r2SCAN gives GdLuSc2Al4 in P4/mmm, no. 123 a G-modulus of 41 GPa and an E of 105 GPa.
PBE gives GdBN2 in R-3m, no. 166 a G-modulus of 35 GPa and an E of 96 GPa.
PBE gives CrB2 in P63/mmc a G-modulus of 223.1 GPa and an E of 523 GPa. In experiments on CrB2 (P6/mmm), the shear modulus is 175 GPa (single crystal, 300 K, rectangular parallelepiped resonance) and the Young's modulus is 422.5 GPa (single crystal, 300 K, rectangular parallelepiped resonance).
r2SCAN gives CaCu3Ge4O12 in Im-3, no. 204 a G-modulus of 140 GPa and an E of 350 GPa.
r2SCAN gives Sc4Ni7Si6 in Im-3m, no. 229 a G-modulus of 79.7 GPa and an E of 202 GPa.
r2SCAN predicts that CrNi3 in I4/mmm, no. 139 has a G-modulus of 106 GPa and an E of 269 GPa.
r2SCAN gives RbNaMoO4 in P21 a G-modulus of 12 GPa and an E of 32 GPa.
r2SCAN+rVV10 predicts that TlMn3AlO8 in Cm, no. 8 has a G-modulus of 67 GPa and an E of 178 GPa.
PBE predicts that LuIr3Be2 in P6/mmm has a G-modulus of 77.4 GPa and an E of 204 GPa.
r2SCAN+rVV10 gives Cs2C7N10 in P1, no. 1 a G-modulus of 12 GPa and an E of 31 GPa.
r2SCAN gives LuAuCd in P-62m a G-modulus of 24 GPa and an E of 65 GPa.
r2SCAN predicts that ScPdZn2 in Cmcm, no. 63 has a G-modulus of 24 GPa and an E of 68 GPa.
r2SCAN gives KTa(BO3)2 in R-3c a G-modulus of 34 GPa and an E of 86 GPa.
r2SCAN predicts that Eu4Sb2O in I4/mmm, no. 139 has a G-modulus of 31.5 GPa and an E of 78 GPa.
PBE predicts that A15 Nb3Al in Pm-3n, no. 223 has a G-modulus of 31 GPa and an E of 88 GPa.
r2SCAN predicts that Pr2AlCrO6 in R-3 has a G-modulus of 103 GPa and an E of 263 GPa.
PBE gives Cr3Re2 in I4/mmm, no. 139 a G-modulus of 131 GPa and an E of 343 GPa.
r2SCAN predicts that WReB4 in P-6m2, no. 187 has a G-modulus of 270 GPa and an E of 640 GPa.
r2SCAN predicts that Na2ZnH4 in Cmcm, no. 63 has a G-modulus of 13.3 GPa and an E of 34 GPa.
r2SCAN+rVV10 gives KHf3Te6 in P-31m a G-modulus of 14 GPa and an E of 34 GPa.
r2SCAN+rVV10 predicts that Tl2Ag2SnTe4 in P2/c, no. 13 has a G-modulus of 8.5 GPa and an E of 23.1 GPa.
r2SCAN gives ScPdIn2 in Cmcm, no. 63 a G-modulus of 36 GPa and an E of 97 GPa.
r2SCAN predicts that BaCaMn2Ge2 in P4/nmm has a G-modulus of 27 GPa and an E of 64 GPa.
r2SCAN gives SrRe2P2 in I4/mmm, no. 139 (non-spin-polarized) a G-modulus of 24 GPa and an E of 66 GPa.